Simulation summary

Task: estimate the DFT (r2SCAN) result for MgCu2-type ZrV2 ((001) plane strained biaxially by +1.2%) (remark: without LO-TO splitting).
Answer: top zone-centre optical mode 223 cm⁻¹

Task: estimate the DFT (LDA) result for In4Al2N3Sb3 (Cm).
Answer: E_form -0.19 eV/atom

Task: estimate the PBE+D3(BJ) result for In3Se2S (Cm).
Answer: calculated Eg^dir 0.443 eV

Q: What does DFT-PBEsol give for Pb3Sn5 intermetallic (C222)?
A: The electronic density of states near the Fermi level (within about 0.2 eV) is 0.509 states/eV per atom.

Q: What does DFT-PBEsol give for Fe6Ga2C (P4/mmm) (-2.4% biaxial strain in the (100) plane)?
A: The cell parameter along the c axis is 6.828 Å, the crystallographic density Dx is 8.422 g/cm3, the average nearest-neighbor distance is 2.132 Å, the min. Ga–1NN distance is 2.498 Å, the largest Ga–ligand distance in the first coordination shell is 2.657 Å and the out-of-plane strain normal to (100) is 1.870 %.

Task: estimate the DFT-PBEsol result for BPO4 (C2).
Answer: E − E(P3121 ordering) 230.8 meV/atom

Q: What does PET-MAD-S 1.6+D3(BJ) (machine-learned potential) give for GaAl2As3 (gallium aluminum arsenide) (P3m1) ((0001) plane strained biaxially by +1.2%) (remark: without LO-TO splitting)?
A: The top zone-centre optical mode is 380 cm⁻¹.

Experiment gives Ti (P63/mmc) a volume of 17.66 Å³/atom (diffraction).
Q: What does DFT-PBE give for fcc Ti?
A: The mean atomic volume is 17.3 Å3/atom.

Q: What does DFT-PBE give for ordered SrZr0.5Ti0.5O3 (P4/mmm) (remark: doubtful: it includes the strain energy of another functional's geometry)?
A: The E_form is -3.18 eV/atom.

Q: What does DFT-PBEsol give for CsCl-type AgBr (Pm-3m) (remark: doubtful)?
A: The electronic density of states near the Fermi level (within about 0.2 eV) is 0.021 states/eV per atom.

Q: What does MACE-MPA-0 (machine-learned potential) give for B20 FeSi (pressure: 4 GPa)?
A: The frequency of the lowest Γ-point optical mode (negative values denote imaginary frequencies) is 187.2 cm⁻¹.

Task: estimate the SevenNet-l3i5 (machine-learned potential) result for Mn2FeNi intermetallic (P4mm) (+3% [100] uniaxial strain).
Answer: mean atomic volume 10.9 Å3/atom